RuPtGa2 (P4/mmm, tetragonal) by DFT-PBEsol → density of states within about 0.4 eV of the Fermi level 0.314 states/eV per atom
MnBiS2Cl (Pnma, orthorhombic) by DFT-HSE06 (remark: not the ground state) → net moment 1.00 μB/atom
SnInSbTe4 (R3m) by mBEEF (remark: doubtful: it includes the strain energy of another functional's geometry) → energy of formation -0.20 eV/atom
FeN2 (Pnnm, orthorhombic), (010) slab, t_film = 4.6 Å by TM → density of states within about 0.2 eV of the Fermi level 0.426 states/eV per atom, spin polarisation near the Fermi level -7.96 %, largest spin moment on one atom 1.516 μB
BaCaCoN2 (C2/m), S substituting for N (5-fold site), 8.33% S by DFT-PBEsol → lattice constant a 12.10 Å, lattice constant b 4.984 Å, lattice constant c 8.252 Å, mean distance from the doped site to its 2 nearest neighbours 2.173 Å, change in volume per atom 2.876 %
CaH4SeO6 (C2/c, monoclinic), neutral vacancy on the O sublattice (next to 2 H), pure-element reservoirs, 24-atom supercell by GAM → defect formation energy 3.27 eV
IrPt3 (Pm-3m, cubic), neutral interstitial H atom, Ir-rich limit, 32-atom supercell by r2SCAN+SOC → defect formation energy 0.74 eV
AgCuAl2Te4 (I-42m, tetragonal) by DFT (LDA) → shear modulus (Hill average) 22.25 GPa, Young's modulus (Hill average) 59.35 GPa, elastic constant C11 78.38 GPa, elastic constant C12 51.27 GPa, elastic constant C13 49.74 GPa, elastic constant C33 78.39 GPa
UCd2O5 (C2/c), neutral U interstitial, 32-atom cell by r2SCANh (remark: doubtful) → calculated widest gap near the Fermi level 1.053 eV
Pt3Cu2 (P-3m1), (10-10) surface, 9.4 Å film by DFT-PBEsol → surface energy 2.28 J/m2
Sr2CaAg3 (P-3m1, trigonal), (11-20) slab, t_film = 8.0 Å by DFT-r2SCAN → density of states within about 0.2 eV of the Fermi level 0.715 states/eV per atom
K2Y2Si2SeS7 (P1, triclinic) by MACE-MPA-0 (machine-learned potential) → volume 26.1 Å³/atom
Cs2TlMnCl6, (110) film, about 8 Å thick (on the ordered crystal's own axes), with I for the outermost Cl by DFT-r2SCAN → density of states within about 0.2 eV of the Fermi level 0.219 states/eV per atom, spin polarisation near the Fermi level 27.61 %, largest spin moment on one atom 4.272 μB
Co2Hf3Ge4 (C2/m), Ga substituting for Ge (3-fold site), 1 in 16 by DFT-r2SCAN (remark: doubtful: the cells may be in different spin or electronic states, so their differences needn't come from the stated change) → lattice constant a 9.909 Å, lattice constant b 4.041 Å, lattice constant c 7.634 Å, mean distance from the doped site to its 3 nearest neighbours 2.367 Å, change in volume per atom 0.537 %
TlCdSb (Pnma), (010) surface, 4.9 Å film by DFT-HSE06 → electron affinity 3.34 eV
KFeO2 (I-42d, tetragonal) by r2SCAN+rVV10 → largest spin moment on one atom 3.637 μB; vs measured: KFeO2 (Pbca): ordered moment 3.91 μB (for Fe, neutron powder diffraction)
TaP (I4_1md, tetragonal), (100) slab, t_film = 5.0 Å by DFT-r2SCAN → mean distance to the nearest neighbour 2.448 Å, distance between the film's outermost nuclei 3.464 Å, shortest distance between two atoms 2.351 Å
Hf4InC2As (P-6m2, hexagonal) by DFT-HSE06 → density of states within about 0.4 eV of the Fermi level 0.311 states/eV per atom
Li4WO5 (P-1), Pb substituting for Li (site 2 of 5), 1 in 16 by DFT-PBEsol (remark: doubtful: the moment doesn't fit the electron count, so bands are partly filled on this k-mesh) → net spin moment of the cell 0.677 μB, largest spin moment on one atom 0.074 μB
La3Rh9B2Sb (P-3m1, trigonal) by AM05 → density of states within about 0.4 eV of the Fermi level 0.710 states/eV per atom
IrZn2Ge, (0001)-cut slab, thickness ≈ 8 Å, indices referred to the ordered cell, Cu substituted for the outermost Zn by DFT-PBEsol → work function 4.53 eV
YScIn6 (P4/mmm, tetragonal), Ge-on-In substitution (next to 8 In and 4 Y), 1 out of 24 by r2SCAN+rVV10 → substitution energy 0.15 eV
HfS3 (P2_1/m, monoclinic), In-on-S substitution (site 1 of 3), dopant: In, 4.17% by r2SCAN+rVV10 (remark: doubtful) → net spin moment of the cell 0.333 μB, largest spin moment on one atom 0.032 μB
MgLaIr2Ge2 (P-3m1, trigonal), (10-10) slab, t_film = 11.2 Å by DFT-r2SCAN → surface energy 1.58 J/m2